According to PET-OMAD-S (machine-learned potential), InAu2Sb in P4/mmm, tetragonal has a V/N of 22.5 Å^3/atom. According to PBEsol, GaSc3N3As in P3m1, trigonal (using the GaIn3N3As cell parameters) has an elastic constant C11 of 125.4 GPa, an elastic constant C12 of 62.18 GPa, an elastic constant C13 of 62.63 GPa, an elastic constant C33 of 143.2 GPa and an elastic constant C44 of -6.10 GPa. At the PBEsol level, InPbI3 in Cmcm, orthorhombic shows a directionally averaged hole effective mass (harmonic mean) of 0.996 m₀, a Voigt–Reuss–Hill shear modulus of 4.56 GPa, a polycrystalline Young's modulus (Hill) of 12.75 GPa, a ν_VRH of 0.398 and a longitudinal acoustic velocity (polycrystalline average) of 2.126 km s⁻¹. According to PBEsol+D3, BNH5Br in Cmc21 has a theoretical Eg of 5.10 eV. At the HSE06+D3 level, N in P21 (at 1 GPa) shows a V/N of 18.2 Å^3/atom. According to MEAM (force field), Co3Ni in R-3m, rhombohedral ((0001) in-plane biaxial strain of +1.5%) has a V/N of 11.2 Å^3/atom. According to PBEsol, MgHfTiAg in P4mm, tetragonal has a lowest optical phonon frequency at Γ (imaginary shown as negative) of 97.04 cm⁻¹, a reflectance (589 nm) of 60.52 %, a n at 589 nm of 3.018, an imaginary refractive index (589 nm) of 3.800, a n at 193 nm of 0.917 and an imaginary refractive index (193 nm) of 2.045. At the PBEsol level, BaPdAgGa in R3m shows a theoretical Eg of 0.00 eV. At the r2SCAN level, Mg4CoCu3 in P4/mmm shows a mass per unit volume of 4.795 g/cc, a mean distance to the closest neighbouring atom of 2.686 angstrom, an a of 4.409 angstrom, a lattice parameter c of 6.177 angstrom and a ⟨dNN⟩ (Co site, 8-fold coordination) of 2.680 angstrom. At the r2SCAN+rVV10 level, Sn2GeS6 in R-3, rhombohedral (pressurized to 2 GPa) shows an electron band mass of 0.37 m₀. According to r2SCAN, Co4Ge in C2/c, monoclinic (spin polarization neglected) has an a of 4.758 angstrom, a b lattice parameter of 10.99 angstrom, a lattice parameter c of 4.626 angstrom, a mass per unit volume of 9.523 g/cc and a mean distance to the closest neighbouring atom of 2.316 angstrom. According to LDA, MgBeGe2P4 in I-4, tetragonal (remark: doubtful: it includes the strain energy of another functional's geometry) has an E_form of -0.25 eV per atom. According to AK13, C10H12As2O8S2 in P-1, triclinic (remark: doubtful) has an electron band mass of 2.86 m₀. At the r2SCAN level, 4H-Ge in P63/mmc, hexagonal shows a V/N of 22.7 Å^3/atom. As measured, Ge (Fd-3m) has a volume of 22.63 Å³/atom (298 K, diffraction). According to PET-MAD-S 1.6 (machine-learned potential), CdTiGa2 in P4/mmm, tetragonal has a Voigt–Reuss–Hill shear modulus of 39.13 GPa, a polycrystalline Young's modulus (Hill) of 102.7 GPa, an elastic constant C11 of 141.9 GPa, an elastic constant C12 of 64.08 GPa, an elastic constant C13 of 69.06 GPa and an elastic constant C33 of 134.6 GPa. At the MACE-MPA-0 (machine-learned potential) level, Li7NbO6 in R3, rhombohedral ((11-20) in-plane biaxial strain of -1%) shows a V/N of 9.5 Å^3/atom. According to PBEsol, UCuSb in P63/mmc, hexagonal (remark: doubtful: this method may have relaxed the cell to another structure than the given one) has a V/N of 19.2 Å^3/atom. At the TM level, CrSb2Se6 in R3, rhombohedral shows an average DOS within approximately ±0.2 eV of the Fermi level of 0.333 states/eV per atom, a spin polarization near the Fermi level of -3.74 % and a largest single-site spin moment (m_max) of 2.702 μB. At the HSE06+D3 level, C16H4F6P2S2 in P-1, triclinic shows an electron band mass of 3.29 m₀. At the PBEsol level, Ta2Pd4Ag3 in C2/m, monoclinic shows an average DOS within approximately ±0.2 eV of the Fermi level of 0.327 states/eV per atom. According to PBEsol, hematophanite (Pb4Fe3O8Cl) (pressurized to 12 GPa) has a spin polarization near the Fermi level of -65.57 % and a largest single-site spin moment (m_max) of 3.228 μB. Experiment gives Pb4Fe3O8Cl (P4/mmm) at ambient pressure an ordered moment of 3.94 μB (for Fe, 10 K, neutron powder diffraction). At the PBEsol level, Ta3SnO8 in P2 (remark: doubtful: two programs disagree under PBEsol) shows an imaginary refractive index (193 nm) of 1.628. At the r2SCAN+D3(BJ) level, Zn3InAlSe6 in R3, rhombohedral ((0001) in-plane biaxial strain of +1.5%) shows a directionally averaged hole effective mass (harmonic mean) of 0.518 m₀. According to rMS-RPBEl, Ni2AgCuAl6 in P3m1, trigonal has an average DOS within approximately ±0.2 eV of the Fermi level of 0.202 states/eV per atom. At the PBEsol level, PtNi6Au in P4/mmm, tetragonal shows an average DOS within approximately ±0.2 eV of the Fermi level of 1.596 states/eV per atom, a spin polarization near the Fermi level of -72.33 %, a largest single-site spin moment (m_max) of 0.618 μB, a magnetocrystalline anisotropy energy (positive for an easy axis) of -0.078 meV/atom, a MAE per unit volume (positive for easy-axis anisotropy) of -1.053 MJ/m³ and an orbital contribution to the magnetic moment of the most magnetic element of 0.020 μB. At the PBEsol level, Y2Cr2C3 in C2/m, monoclinic shows a V/N of 13.1 Å^3/atom. At the r2SCAN level, MgSc2SiN4 in I-42m, tetragonal (using the MgGa2SiN4 cell parameters) shows a mean distance to the closest neighbouring atom of 1.823 angstrom and a ⟨dNN⟩ (Sc site, 4-fold coordination) of 2.003 angstrom. According to PBEsol, α-AgGaO2 in R-3m (+2.25% biaxial strain in the (0001) plane) has a V/N of 12.4 Å^3/atom. Experiment gives unstrained AgGaO2 (Pna21) a volume of 13.59 Å³/atom (293 K, diffraction). According to MS2, InMnGaF6 in P312, trigonal has an electron band mass of 0.50 m₀. According to HSE06, PtAg in Pmmn, orthorhombic (remark: doubtful: it includes the strain energy of another functional's geometry) has an E_form of -0.05 eV per atom. According to PBEsol, Ag12Al5In in P-62m, hexagonal has an average DOS within approximately ±0.4 eV of the Fermi level of 0.268 states/eV per atom. According to HSE06, Cr5Al2CN2 in R-3m (remark: not the ground state; doubtful: it includes the strain energy of another functional's geometry) has an E_form of -0.13 eV per atom.